| compound | symmetry | case | method | remark | result | measured |
|---|---|---|---|---|---|---|
| BiIn7Sb2Te6 | P3m1, #156 | - | HSE06 | - | theoretical band gap 0.23 eV | - |
| YNb3O6 | P6_322, #182 | - | r2SCAN | - | formation energy -2.97 eV/atom | - |
| hexavanadium tridecaoxide(001) slab | Fmmm, #69 | - | r2SCAN | - | work function 5.26 eV | - |
| LiFe2AlRh2O8 | P4_32_12, #96 | - | r²SCAN+U | - | shear modulus 72 GPa; Young's modulus 192 GPa | - |
| Tl3MoNF5 | P1, #1 | - | r²SCAN+U | - | shear modulus 7 GPa; Young's modulus 20 GPa | - |
| Ca2MgSiF2(0001) slab | P6_3/mmc, #194 | - | r2SCAN | - | surface energy 0.65 J/m2 | - |
| NbV2(331) slab | Fd-3m, #227 | - | r²SCAN+rVV10 | - | surface energy 3.11 J/m2 | - |
| monoclinic Cu2SiS3 | - | - | r2SCAN | - | formation energy -0.55 eV/atom | - |
| NaLi2Ti4O8 | P-4m2, #115 | - | r2SCAN | - | formation energy -2.85 eV/atom | - |
| CaMg5Ta2O2N6 | Pc | - | PBEsol | - | shear modulus 83 GPa; Young's modulus 209 GPa | - |
| ordered InSb0.5P0.5 | I-42d, #122 | - | r²SCAN+rVV10 | - | density 5.35 g/cm³; energy above competing phases 22 meV/atom; cohesive energy 3.16 eV/atom | - |
| EuZnIn | Pnma, #62 | - | r2SCAN | - | shear modulus 30 GPa; Young's modulus 73 GPa | - |
| anatase TiO2 | I41/amd | - | r²SCANh | without LO-TO splitting | highest zone-center phonon 642 cm-1 | highest zone-centre phonon = 639 cm⁻¹ (anatase, powder, Raman) |
| ScTiAu4 | P4/mmm | (112) surface | r2SCAN | - | work function 3.76 eV | - |
| Ni3Ga2Ge | P-6m2 | - | PBEsol | - | shear modulus 75 GPa; Young's modulus 193 GPa | - |
| technetium tribromide | Pmmn, #59 | - | r²SCAN+rVV10 | - | shear modulus 9 GPa; Young's modulus 23 GPa | - |